Calculations on GaAgS2 in I-42d, No. 122 (with the lattice vectors of AgGaSe2) with HSE06@PBE yield a theoretical band gap E_g of 1.70 eV. Experiment gives unstrained GaAgS2 (chalcopyrite, I-42d) a band gap of 2.64 eV (298 K, direct). Calculations on perovskite CrYO3 with SevenNet-l3i5 (machine-learned potential) (remark: not the ground state) yield a lowest zone-centre optic mode frequency (negative when imaginary) of 95.42 1/cm. Calculations on Ga2InScO6 in P3m1, No. 156 (at 4 GPa) with SevenNet-0 (machine-learned potential) yield a volume per atom of 11.7 Å³/atom. With HSE06, we obtain for an atomically thin sheet of GeBiSbTe4 (-1% in-plane biaxial strain) (remark: doubtful) a CBM depth below vacuum of 4.16 eV. With PBE, we obtain for anatase HfO2 ((001) biaxial strain, ε = -3%) a lowest zone-centre optic mode frequency (negative when imaginary) of 99.96 1/cm and an average electronic part of the relative permittivity of 4.060. Experimentally, unstrained HfO2 (phase not stated) has an electronic permittivity of 4 (refractive index squared). Calculations on TaSiCSn in Pmm2 (-2.4% biaxial strain in the (001) plane, other dimensions held) with PET-OMat-S (machine-learned potential) yield a total energy per atom referenced to zero strain of 17.41 meV atom⁻¹ and a mean biaxial stress (tension positive) of -7.127 GPa. With PET-OMat-S (machine-learned potential), we obtain for Sn4SSeTe2 in P2/m a ΔE_f of -0.35 eV/atom. With LDA (VWN), we obtain for Rh in Fm-3m a density of states within about 0.4 eV of the Fermi energy of 1.448 states/eV per atom. Calculations on hexagonal-diamond Ge in P63/mmc, No. 194 with PBEsol yield a modulus of rigidity (Hill average) of 46.15 GPa, a VRH Young's modulus of 112.4 GPa, an elastic constant C11 of 137.9 GPa, an elastic constant C12 of 37.74 GPa, an elastic constant C13 of 25.47 GPa and an elastic constant C33 of 145.0 GPa. In the lab, Ge (Fd-3m) shows a shear modulus of 56.46 GPa and a Young's modulus of 130.3 GPa (298 K, quasi-isotropic). Calculations on Cu2BrI in Pmc21, No. 26 with GFN1-xTB (tight binding) yield a volume per atom of 27.2 Å³/atom. With PET-OMat-S (machine-learned potential), we obtain for IrNi7Si8 in Cm a B_0 of 170 GPa. With PET-OMat-S (machine-learned potential), we obtain for SnIn3 in I4/mmm, No. 139 a B_0 of 38 GPa. Calculations on Al2GaP2As in Imm2, No. 44 ([001]–[100] shear strain: +3%) with PBEsol (remark: without LO-TO splitting) yield a highest Γ-point phonon frequency of 435 1/cm. Calculations on AlGa2ScN4 in P-42m, No. 111 (at 4 GPa) with PBEsol yield a theoretical smallest valence-to-conduction band gap at the same k-point of 3.035 eV. With CHGNet 0.3.0 (machine-learned potential), we obtain for SnSiO4 in Cmmm, No. 65 ((001) biaxial strain, ε = +3%) a lowest zone-centre optic mode frequency (negative when imaginary) of 149.8 1/cm. With PBEsol, we obtain for orthorhombic TiBaO3 ((001) biaxial strain, ε = +1.2%) a volume per atom of 13.1 Å³/atom. Experimentally, unstrained TiBaO3 (Amm2) has a volume of 12.87 Å³/atom (diffraction). Calculations on Zn2STe in P63mc with r2SCAN yield a theoretical band gap E_g of 0.80 eV. Experimentally, ZnS0.5Te0.5 (alloy) has a band gap of 2.36 eV. With optB88-vdW, we obtain for WVSeTe3 in P3m1 (+1.2% biaxial strain in the (0001) plane) (remark: doubtful) a density of states within about 0.2 eV of the Fermi energy of 0.155 states/eV per atom and a spin polarisation near the Fermi level of -39.08 %. With SevenNet-0 (machine-learned potential), we obtain for TaSiC2 in P3m1, No. 156 a B_0 of 209 GPa. Calculations on NbHf3Si8 in C222, No. 21 with PET-OMat-S (machine-learned potential) (remark: without LO-TO splitting) yield a highest Γ-point phonon frequency of 373 1/cm. With WC, we obtain for Co2PtNiSi4 in Pm a density of states within about 0.2 eV of the Fermi energy of 0.293 states/eV per atom. With PBEsol, we obtain for SnCuAg2 in Pmn21, No. 31 a density of states within about 0.2 eV of the Fermi energy of 0.269 states/eV per atom. With HSE06, we obtain for an atomically thin sheet of In2TeSe (in-plane uniaxial ε = +2%, ⊥ shortest lattice translation) a theoretical band gap E_g of 1.83 eV. With PBE, we obtain for MgK6Te4 in P63mc, No. 186 a conduction-band effective mass of 0.27 mₑ.